First-principles data

MgIn (P4/mmm), +2% biaxial strain in the (110) plane; AM05 (remark: without LO-TO splitting); highest optical phonon frequency at Γ 204 cm⁻¹
hexagonal BP (P6̄m2, No. 187), -1% isotropic strain within the (0001) plane; HSE06@PBE (remark: doubtful: the k-points may have missed a band edge, or a crossing of bands); theoretical bandgap 1.0 eV; vs experiment: unstrained BP (F-43m): band gap 2.0 eV (300 K)
tetragonal ordered SrHf₀.₅Zr₀.₅O₃ (I4/m, No. 87), -0.8% isotropic strain within the (001) plane; GGA-PBEsol (remark: doubtful); harmonic mean of the directional hole effective masses 0.812 m₀
tetragonal ordered PbZr₀.₅Ti₀.₅O₃ (I4mm, No. 107), -0.75% isotropic strain within the (001) plane; GGA-PBEsol; lowest zone-centre optic mode frequency (negative when imaginary) 15.29 cm⁻¹; direction-averaged optical dielectric constant 6.812; n∞ (orientational average) 2.610; birefringence (ne − no) -0.074; vs experiment: PbZr0.5Ti0.5O3 (alloy, P4mm): refractive index 2.54 (film, ellipsometry at 633 nm); PbZr0.5Ti0.5O3 (perovskite, P4mm): electronic permittivity 5.64 (film, spectroscopic ellipsometry)
monoclinic ZnHg₂Se₃ (C2, No. 5); SevenNet-0+D3(BJ) (machine-learned potential); lowest zone-centre optic mode frequency (negative when imaginary) 30.02 cm⁻¹
Ge8SSe7 (Pm); rev-vdW-DF2; me* 0.25 m₀
Ga3Al3P2As4 (P3m1), +2.25% shear strain between [1-100] and [0001]; HSE06@PBE; theoretical direct gap Eg,dir 1.785 eV
tetragonal PbTiO3 (P4mm); GGA-PBE (remark: doubtful: it relaxed to a cell whose proportions differ from the given one's by over 8%); cell volume per atom 14 Å^3/atom; vs experiment: volume 12.66 Å³/atom (90 K, diffraction)
GeSi2 (P3m1), -2.4% biaxial strain in the (11-20) plane; DFT-LDA; cell volume per atom 20 Å^3/atom
tetragonal NbTa₃HfC₅ (I4mm, No. 107); GGA-PBEsol; unit-cell parameter a 3.165 Å; cell length c 22.35 Å; theoretical density 12.97 g cm⁻³; mean nearest-neighbor separation 2.219 Å; minimum first-shell coordination distance d_min of Ta 2.201 Å; largest Ta–ligand distance in the first coordination shell 2.238 Å
hexagonal ordered Zr₀.₅Hf₀.₅N (P6̄m2, No. 187); PET-OMat-S (machine-learned potential); G_VRH 140.5 GPa; Hill Young's modulus EH 352.1 GPa; C11 451.0 GPa; C12 143.8 GPa; C13 116.7 GPa; C33 479.0 GPa
TiGeN2O (Cc); r²SCAN; minimum first-shell coordination distance d_min of O 1.766 Å; largest O–ligand distance in the first coordination shell 1.807 Å
TiSTe, sheet, +2% biaxial strain in its plane; r²SCAN (remark: without LO-TO splitting); highest optical phonon frequency at Γ 338 cm⁻¹
tetragonal In₂SnTe₄ (I4̄m2, No. 119); r²SCAN; cell volume per atom 32 Å^3/atom
tetragonal MnHfBa₂O₆ (P4/mmm, No. 123); DFT-LDA (remark: not the ground state); magnetization M 0.3 Bohr magnetons per atom
SiGe3 (P63mc); PET-MAD-S 1.6 (machine-learned potential); cell volume per atom 22 Å^3/atom